Calculated properties

Formula, Space group, Case, Method, Remark, Result, experiment
rutile-type SiO2, -, 9 GPa, HSE, -, theoretical lowest direct band-gap energy E_dir 7.704 eV, "SiO2 (P42/mnm) at ambient pressure: optical gap = 8.75 eV (single crystal, 290 K, optical absorption threshold)"
SrTiO3, P4mm, -, GGA-PBEsol, -, lowest zone-center optical phonon frequency (negative if imaginary) -35.27 cm⁻¹; mean electronic dielectric constant ε∞ 6.268; static refractive index n(0) averaged over directions 2.504, "SrTiO3 (Pm-3m): refractive index = 2.49 (average index); SrTiO3 (cubic perovskite, Pm-3m): electronic permittivity = 5.1 (single crystal, ellipsometry)"
monoclinic Ge2SiN4, Cc, (001) plane strained biaxially by -0.75%, GGA-PBEsol, -, theoretical lowest direct band-gap energy E_dir 2.797 eV, -
monoclinic ordered Ta0.5Nb0.5W, C2/m, ordered C2/m structure with 67% unlike-atom pairs, GGA-PBE, -, N(E) within ~0.4 eV of EF 0.701 states/eV per atom; relative energy E_rel (reference: P2/m ordering) -3.597 meV atom⁻¹, -
ZrHfSi4, C2/m, -, LAK, doubtful: it includes the strain energy of another functional's geometry, E_f -0.49 eV/atom, -
GeBiSbS4, I-4m2, -, GGA-PBE, -, E_f -0.18 eV/atom, -
orthorhombic MgHg3ZnTe5, Imm2, (100) plane strained biaxially by +1.5%, GGA-PBEsol, -, first-shell Zn bond distance (max.) 2.694 Å; perpendicular strain ε⊥ along the (100) normal -1.291 %, -
orthorhombic Ba5In4S7Te4, Imm2, -, GGA-PBEsol, -, first-shell In bond distance (max.) 2.790 Å, -
Zr2N2S, P63/mmc, -, GGA-PBE, -, E_f -1.78 eV/atom, -
LiAgFeO2, C2/c, -, r²SCAN, -, largest atomic spin magnetic moment 3.620 μ_B, -
CoRuAl2, P4/mmm, +1.5% uniaxial strain along [001], MACE-MPA-0 (machine-learned potential), -, E(ε) − E(0) 2.407 meV atom⁻¹; tension-positive uniaxial stress 3.954 GPa, -
hexagonal Zr2PbO3, P-6m2, 9 GPa, PET-OMat-S (machine-learned potential), -, average volume per atom 13.7 Å3/atom, -
orthorhombic Au2SnCO, Amm2, -, MACE-MPA-0 (machine-learned potential), -, E_f 0.28 eV/atom, -
cubic LaB6, Pm-3m, uniaxially strained by +0.75% along [001], SCAN, -, average volume per atom 10.2 Å3/atom, unstrained LaB6 (Pm-3m): volume = 10.26 Å³/atom (diffraction)
anatase HfO2, I41/amd, -, revPBE, doubtful: it includes the strain energy of another functional's geometry, E − E_fluorite -133.5 meV atom⁻¹, -
PbCo2TiO6, R3, -, GGA-PBEsol, -, N(E) within ~0.2 eV of EF 0.767 states/eV per atom; largest atomic spin magnetic moment 2.328 μ_B, -
trigonal Ge2SbAlSe5, P3m1, -, HSE, -, theoretical lowest direct band-gap energy E_dir 0.911 eV, -
monoclinic RuRh3Co2, C2/m, (001) plane strained biaxially by +2.4%, GGA-PBEsol, -, net spin moment 0.53 μB per atom, -
rhombohedral MgZnSnSiO6, R3, -, LDA, doubtful: it includes the strain energy of another functional's geometry, E_f -2.42 eV/atom, -
CsTlPb2F6, R3, -, PBE0@PBE, -, theoretical band gap 5.27 eV, -
tetragonal TaIrCo2, P4/mmm, -, r²SCAN, without LO-TO splitting, highest-frequency Γ mode without LO–TO splitting 246 cm⁻¹, -
Y2Sc5GaN8, P4/mmm, "+2% biaxial strain in the (001) plane, other dimensions held", SevenNet-l3i5 (machine-learned potential), -, lowest zone-center optical phonon frequency (negative if imaginary) -138.4 cm⁻¹, -
trigonal LiAgB2Si2, P-3m1, -, MACE-MPA-0 (machine-learned potential), -, average volume per atom 13.4 Å3/atom, -
IrPtGeSi, Pm, -, GGA-PBE, -, minimum first-shell distance around Ge 2.475 Å; first-shell Ge bond distance (max.) 2.950 Å, -